First-principles data

Task: estimate the r2SCAN result for CaBa4Se3S2 in Cm.
Answer: mean Ba-site bond distance (CN = 6) 3.251 Å

Q: What does revPBE0 give for titanium palladium germanide (TiPdGe) in #216 (under biaxial strain of +0.75% in the (110) plane)?
A: The computed band gap is 1.57 eV.

Task: estimate the r2SCAN+D3(BJ)-ATM result for CH5NO2 in #7 (at a pressure of 4 GPa).
Answer: V/N 7.2 Å3/atom

Task: estimate the BEEF-vdW result for Au4 Ba2 Ga1 In2 Zn1 in #21.
Answer: V/N 26.5 Å3/atom

Q: What does PBEsol+SOC give for the Fe-Pt-Ga compound Fe2Pt2Ga in #12?
A: The magnetization M is 1.11 Bohr magnetons per atom.

Task: estimate the LAK result for titanium rhodium arsenide (TiRhAs) in #216 (-1% uniaxial strain parallel to [111]).
Answer: strain energy Es 0.938 meV per atom and stress along the uniaxial loading direction (positive for tension) -1.730 GPa

Task: estimate the r2SCAN result for lanthanum sulfide (La2S3) in #167.
Answer: V/N 29.7 Å3/atom
In the lab, La2S3 (Pnma) shows a volume of 25.78 Å³/atom (diffraction).

Task: estimate the MS1 result for the Zr-Pt-Pb compound ZrPtPb in #216.
Answer: directional harmonic mean hole mass ⟨1/mh*⟩⁻¹ 0.323 m_0